{"formula": "orthorhombic ordered GeS0.5Se0.5", "sg": "Pmm2", "xc": "DFT-PBE", "volume [Å³ per atom]": 22.3}
{"formula": "orthorhombic Fe7Mn", "sg": "Cmmm", "xc": "DFT-PBE", "density of states within about 0.2 eV of the Fermi level [states/eV per atom]": 1.012, "spin polarisation near the Fermi level [%]": 45.85, "largest spin moment on one atom [μB]": 2.228}
{"formula": "hexagonal BaZrTe3", "sg": "P6_3/mmc", "xc": "DFT-PBE", "density [g/cm³]": 5.820, "mean distance to the nearest neighbour [Å]": 3.102, "lattice constant a [Å]": 7.791, "lattice constant c [Å]": 6.637, "mean distance from the Te site to its 2 nearest neighbours [Å]": 2.904}
{"formula": "cubic Al", "sg": "Fm-3m", "xc": "r²SCAN+rVV10", "density of states within about 0.2 eV of the Fermi level [states/eV per atom]": 0.355, "shear modulus (Hill average) [GPa]": 45.54, "Young's modulus (Hill average) [GPa]": 117.7, "energy relative to the hcp structure [meV/atom]": -38.65, "Poisson's ratio (Hill average)": 0.292, "longitudinal speed of sound in a polycrystal [km/s]": 7.395, "lab value": "shear modulus 25 GPa (fcc, 298 K), Young's modulus 70 GPa (fcc), Poisson's ratio 0.33 (cast), longitudinal speed of sound 6.42 km/s (approximate)"}
{"formula": "24R-SiC", "sg": "R3m", "case": "+3.6% biaxial strain in the (0001) plane", "xc": "MACE-MPA-0 (machine-learned potential)", "volume [Å³ per atom]": 11.2, "lab value": "unstrained SiC (24-layer polytype, R3m): volume 10.37 Å³/atom (diffraction)"}
{"formula": "WNbO4", "sg": "Cmmm", "case": "+4.5% biaxial strain in the (001) plane", "xc": "rev-vdW-DF2", "density of states within about 0.2 eV of the Fermi level [states/eV per atom]": 0.512, "energy relative to the unstrained cell [meV/atom]": 72.81, "mean in-plane stress, positive in tension [GPa]": 21.52}
{"formula": "Sn2PbSi", "sg": "Pmm2", "xc": "DFT-PBEsol", "volume [Å³ per atom]": 32.0}
{"formula": "rhombohedral Na2SnWO6", "sg": "R-3", "xc": "PET-OMat-S (machine-learned potential)", "remark": "without LO-TO splitting", "highest zone-center phonon frequency [cm⁻¹]": 868}
{"formula": "cubic NaMgLaMoO6", "sg": "F-43m", "xc": "PET-OMat-S+D3(BJ) (machine-learned potential)", "longitudinal speed of sound in a polycrystal [km/s]": 6.218, "transverse speed of sound in a polycrystal [km/s]": 2.884, "elastic Debye temperature [K]": 423.0}
{"formula": "ilmenite-type MnSnO3", "sg": "R-3", "case": "+3% biaxial strain in the (0001) plane", "xc": "DFT-PBEsol", "lattice constant a [Å]": 5.523, "lattice constant c [Å]": 13.93, "density [g/cm³]": 6.003, "mean distance to the nearest neighbour [Å]": 2.093, "shortest distance from Mn to its first shell of neighbours [Å]": 2.115, "longest distance from Mn to its first shell of neighbours [Å]": 2.343, "lab value": "unstrained MnSnO3 (R-3): a = 5.359, c = 14.505 Å (diffraction)"}
{"formula": "monoclinic La5Si5I3", "sg": "C2/m", "case": "-1% biaxial strain in the (001) plane", "xc": "DFT-PBEsol", "volume [Å³ per atom]": 27.9}
{"formula": "tetragonal PtPb4", "sg": "P4/nbm", "case": "at 3 GPa", "xc": "DFT-PBE", "remark": "doubtful: the k-mesh, or the interpolation on it, may be too coarse", "density of states within about 0.2 eV of the Fermi level [states/eV per atom]": 0.478}